Computed values

crystal  space group  case  method  remark  result  observed
Mg3Hf5ZrIn3  P-1  -  PET-OMAD-S (machine-learned potential)  -  shear sound speed (polycrystalline) 1.980 km s⁻¹; Debye temperature from elastic wave velocities 239.8 K  -
triclinic AgAlSiTe<sub>3</sub>Se  No. 1  -  r²SCAN  -  atomic volume 29.6 Å³ per atom  -
monoclinic GaAlS<sub>3</sub>  No. 9  [001] axis strained uniaxially by +1%  LDA+SOC  -  computed direct band gap 2.026 eV  -
Be2Mg2Se3S  Cm  -  HSE  -  computed band-gap energy 3.60 eV  -
MgCdZn2Se4  P3m1  -  r²SCAN  -  effective mass of electrons 0.14 mₑ  -
cristobalite-type BPO<sub>4</sub>  -  under 4 GPa  r²SCAN  without LO-TO splitting  highest optical phonon frequency at Γ 1123 cm⁻¹  -
rhombohedral ZnGa<sub>4</sub>P<sub>4</sub>S  No. 160  -  HSE  -  computed direct band gap 2.377 eV  -
RuRhZnSn  F-43m  -  SOGGA11  -  E<sub>form</sub> -0.31 eV/atom  -
tetragonal Mg<sub>4</sub>Pd<sub>3</sub>In  No. 123  -  PET-OMAD-S (machine-learned potential)  doubtful: it relaxed to a cell whose proportions differ from the given one's by over 8%; without LO-TO splitting  highest optical phonon frequency at Γ 298 cm⁻¹  -
monoclinic RbAgAu<sub>2</sub>Se<sub>2</sub>  No. 12  -  GGA-PBEsol  -  shear sound speed (polycrystalline) 1.035 km s⁻¹; Debye temperature from elastic wave velocities 112.3 K  -
monoclinic Sr<sub>2</sub>MnZnO<sub>2</sub>Se<sub>2</sub>  No. 8  -  GGA-PBEsol  -  shear sound speed (polycrystalline) 2.360 km s⁻¹; Debye temperature from elastic wave velocities 288.1 K  -
PdCoO<sub>2</sub> delafossite  -  -  SevenNet-l3i5 (machine-learned potential)  -  atomic volume 11.5 Å³ per atom  -
orthorhombic ordered InP<sub>0.75</sub>As<sub>0.25</sub>  No. 25  -  GGA-PBEsol  without LO-TO splitting  highest optical phonon frequency at Γ 326 cm⁻¹  -
InSb-I  -  -  r²SCAN  -  atomic volume 35.2 Å³ per atom  volume = 33.98 Å³/atom (diffraction)
tetragonal Sc<sub>2</sub>Pt<sub>2</sub>Ni<sub>2</sub>ZnIn  No. 115  -  HSE  -  computed band-gap energy 0.00 eV  -
monoclinic Cd<sub>2</sub>Si<sub>2</sub>AsN<sub>3</sub>  No. 5  -  GGA-PBEsol  doubtful: the cell and its end members may not have kept one structure  mixing energy relative to CdSiAs<sub>2</sub> and CdSiN<sub>2</sub> in the I-42d structure 124.6 meV atom⁻¹  -